Calculated properties

Calculations on Ga4Sb3Bi in P1, #1 (Cm atomic arrangement with 42% mixed pairs) with vdW-DF2 yield a V/N of 34.8 Å³ per atom.
Calculations on WReS4 in P21/m, #11 (at 2 GPa) with r2SCAN+D3(BJ) yield a V/N of 17.6 Å³ per atom.
Experimentally, Sc2O3 (Ia-3) has a volume of 11.96 Å³/atom (diffraction). With MACE-MPA-0 (machine-learned potential), we obtain for C-type Sc2O3 a V/N of 12.2 Å³ per atom.
Calculations on CaAl2ZrO6 in R32 with rigid-ion Morse (force field) yield a V/N of 9.9 Å³ per atom.
Calculations on ordered In0.5Al0.5P0.5As0.5 in R3m, #160 (+1% biaxial strain parallel to (10-10)) with GFN1-xTB (tight binding) yield a V/N of 23.8 Å³ per atom.
With PBEsol, we obtain for Ge2Si in P3m1 (+3% biaxial strain in the (0001) plane) a V/N of 23.0 Å³ per atom.
With optB88-vdW, we obtain for AgSbV2O6 in R3, #146 a V/N of 12.9 Å³ per atom.
Experimentally, NbO2 (I41/a) at ambient pressure has a volume of 11.69 Å³/atom (diffraction). Calculations on rutile NbO2 (at 6 GPa) with SevenNet-0 (machine-learned potential) yield a V/N of 11.9 Å³ per atom.
With r2SCAN, we obtain for Zn3Sb2P4 in P-43m, #215 a V/N of 23.6 Å³ per atom.
Calculations on Al2NP in P3m1, #156 (at 1.5 GPa) with LDA yield a V/N of 14.5 Å³ per atom.
With GFN1-xTB (tight binding), we obtain for In2GaAlN4 in Cm (+1% uniaxial strain along [100]) a V/N of 14.8 Å³ per atom.
With PBE, we obtain for Cd2AsCl in P3m1, #156 (at 6 GPa) a V/N of 25.0 Å³ per atom.
Calculations on ScGe2SbSe5 in P3m1, #156 with rVV10 yield a V/N of 25.2 Å³ per atom.
Calculations on Sc2InGaO6 in R3 (-1.5% uniaxial strain along [11-20]) with PBE yield a V/N of 11.7 Å³ per atom.
With LDA, we obtain for PtNi3Ge4 in Pmc21, #26 (+1.5% uniaxial deformation along [100]) a V/N of 13.6 Å³ per atom.
With r2SCAN, we obtain for Ni3Sn2Sb2 in C2/m, #12 (+1% biaxial strain parallel to (001)) a V/N of 18.3 Å³ per atom.